Computed values

PBE predicts that YLuAl2O6 (I-42m) has a unit cell dimension a of 5.236 angstrom, a unit cell dimension c of 7.450 angstrom, a calculated density of 6.729 g/cm3 and a mean nearest-neighbour (NN) spacing of 1.973 angstrom.

PBEsol gives Ge4 Ni2 Pd1 Ru1 (Pm, No. 6) (-0.75% biaxial strain in the (001) plane) a unit cell dimension a of 5.635 angstrom, a lattice parameter b of 3.197 angstrom, a unit cell dimension c of 6.261 angstrom, a calculated density of 9.059 g/cm3, a mean nearest-neighbour (NN) spacing of 2.396 angstrom and a shortest Ni–neighbor distance in the first coordination shell of 2.397 angstrom.

PBE gives Mo1 N6 W5 (P-6m2, No. 187) (at 20 GPa) a unit cell dimension a of 2.819 angstrom, a unit cell dimension c of 17.19 angstrom, a calculated density of 15.43 g/cm3, a mean nearest-neighbour (NN) spacing of 2.159 angstrom, a shortest W–neighbor distance in the first coordination shell of 2.135 angstrom and a longest W bond length in the first coordination shell of 2.176 angstrom.

LDA gives ordered Sn0.25Si0.25Ge0.5 (P3m1, No. 156) (+1.5% uniaxial strain along [11-20]) a unit cell dimension a of 4.082 angstrom, a unit cell dimension c of 6.727 angstrom, a calculated density of 4.946 g/cm3, a mean nearest-neighbour (NN) spacing of 2.456 angstrom, a shortest Si–neighbor distance in the first coordination shell of 2.401 angstrom and a longest Si bond length in the first coordination shell of 2.544 angstrom.

PBEsol gives karrooite (MgTi2O5) (Cmcm) (at 3 GPa) a unit cell dimension a of 3.707 angstrom, a lattice parameter b of 9.652 angstrom, a unit cell dimension c of 9.915 angstrom, a calculated density of 3.745 g/cm3, a mean nearest-neighbour (NN) spacing of 1.876 angstrom and a shortest O–neighbor distance in the first coordination shell of 1.797 angstrom. Experiment gives MgTi2O5 (Cmcm) a = 3.739, b = 9.719, c = 10.016 Å (powder XRD, on the paper's own axes). Experiment gives MgTi2O5 (Cmcm) at ambient pressure a density of 3.58 g/cm³.

PBEsol gives Au2 Cu1 Fe1 (C2/m, No. 12) (at 3 GPa) a unit cell dimension a of 8.722 angstrom, a lattice parameter b of 2.758 angstrom, a unit cell dimension c of 4.901 angstrom, a calculated density of 14.67 g/cm3, a mean nearest-neighbour (NN) spacing of 2.677 angstrom and a ⟨d⟩ from the Fe site to its 12 NNs of 2.740 angstrom.

PBEsol gives SnSi4 (Cm) (-2.4% biaxial strain in the (001) plane) a unit cell dimension a of 6.744 angstrom, a lattice parameter b of 3.903 angstrom, a unit cell dimension c of 16.73 angstrom, a calculated density of 3.515 g/cm3, a mean nearest-neighbour (NN) spacing of 2.378 angstrom and a shortest Sn–neighbor distance in the first coordination shell of 2.493 angstrom.

PBE predicts that Ni1 Tl3 Tm8 (P63mc, No. 186) has a unit cell dimension a of 10.27 angstrom and a unit cell dimension c of 6.942 angstrom.